DD-r2SCANH run on CdZn3S2Se2 [No. 160], lattice fixed to that of MgZn3S2Se2 finished: calculated electronic band gap = 2.4 eV
HSEsol+SOC run on Mg2BeO3 [Cc] finished: calculated electronic band gap = 5.9 eV
HISS run on intermetallic ZnPt2In [No. 25], lattice fixed to that of MgPt2In finished: calculated electronic band gap = 0.0 eV
HSE06 hybrid DFT run on gallium aluminum nitride (GaAl2N3) [No. 164] finished: calculated electronic band gap = 4.3 eV; vs experiment: GaAl2N3 (alloy, P63mc): band gap = 4.87 eV (film, optical transmittance and reflectance)
HSE06 hybrid DFT run on radium magnesium sulfide (RaMg2S3) [No. 71] finished: calculated electronic band gap = 3.2 eV
HSE06 hybrid DFT run on Mg3Cd3Se2Te4 [No. 156] finished: calculated electronic band gap = 1.8 eV
DD-RSH-CAM run on ScInN2 [C2/m] finished: calculated electronic band gap = 2.5 eV
GW (G0W0 from PBE) run on half-Heusler YNiBi [No. 216], at 8 gigapascals finished: calculated electronic band gap = 0.8 eV
DFT-LDA run on gallium telluride (Ga2Te3) [No. 44] finished: calculated electronic band gap = 0.0 eV; vs experiment: Ga2Te3 (sphalerite, F-43m): band gap = 1.35 eV (298 K)
DFT (PBEsol) run on Cd5SSe2Te2 [No. 160] (remark: doubtful: the gap is so narrow that the bands may be crossed or inverted) finished: calculated electronic band gap = 0.0 eV
HSE06 hybrid DFT run on 2H-SiC finished: calculated electronic band gap = 3.2 eV; vs experiment: band gap = 3.2 eV (2H)
r2SCAN meta-GGA run on strontium cadmium phosphide (SrCd2P2) [No. 164], lattice fixed to that of CaCd2P2 finished: calculated electronic band gap = 1.4 eV; vs experiment: SrCd2P2 (P-3m1): band gap = 1.29 eV (a direct gap, at 298 K, by photoluminescence, on a powder)